Task: estimate the PBE0 result for trigonal Bi2 Pb2 S5 (space group P-3m1) (P-3m1 order with 29% unlike pairs).
Answer: calculated energy band gap 1.81 eV

Q: What does DFT-r2SCAN give for Rh8CuNi (space group P4/mmm)?
A: The calculated energy band gap is 0.00 eV.

As measured, In1 N1 Ti2 (Cr2AlC type, P63/mmc) has a band gap of 0 eV (a metal, no gap).
Task: estimate the DFT-HSE06 result for rhombohedral In1 N1 Ti2 (space group R-3m).
Answer: calculated energy band gap 0.00 eV

In experiments on unstrained NiSi (Pnma), the band gap is 0 eV (a metal, no gap).
Q: What does WC give for MnP-type NiSi (space group Pnma) (+5.4% shear strain between [001] and [100])?
A: The calculated energy band gap is 0.00 eV.

Q: What does DD-r2SCANH give for rhombohedral Hf1 Ni2 Si2 Ti1 (space group R3m) (-1% biaxial strain in the (0001) plane)?
A: The calculated energy band gap is 0.99 eV.

Task: estimate the DFT-HSE06 result for orthorhombic Cu2 Gd1 (space group Imma).
Answer: calculated energy band gap 0.00 eV

Q: What does LAK give for tetragonal Pd6 Sb1 Y1 (space group P4/mmm) (+2.4% uniaxial strain along [001])?
A: The calculated energy band gap is 0.00 eV.

Task: estimate the DFT-HSE06 result for rhombohedral Ba1 Cd1 Zn2 (space group R3m).
Answer: calculated energy band gap 0.00 eV